Calculated properties

Compound, Space group, Functional, r2SCAN high-frequency relative permittivity, lab value
NaSi2BO6, C2, r²SCAN, 2.36, -
ordered Cs0.5Rb0.5F, R-3m, r²SCAN, 2.20, -
Sr2ICl3, P3m1, r²SCAN, 3.02, -
La3CuSiS7, P63, r²SCAN, 6.51, -
β-tellurium(IV) oxide, Pbca, r²SCAN, 4.55, "TeO2 (alpha, tetragonal paratellurite, P41212): electronic permittivity 5.38 (single crystal, along c, 300 K, FT-IR reflectance)"
GaTaO4, I41md, r²SCAN, 4.70, -
Tl(PF6)Ar2, Fm-3m, r²SCAN, 2.06, -
BaMg2Br6, P-31m, r²SCAN, 3.09, -
Ta3O7F, Cmmm, r²SCAN, 4.68, -
ThCl4, I41/a, r²SCAN, 3.69, -
Na5VO4F2, P2_1, r²SCAN, 2.39, -
boron orthophosphate, C222_1, r²SCAN, 2.57, "BPO4 (tetragonal I-4): electronic permittivity 2.7 (single crystal, in the basal plane, 300 K, FTIR reflectivity)"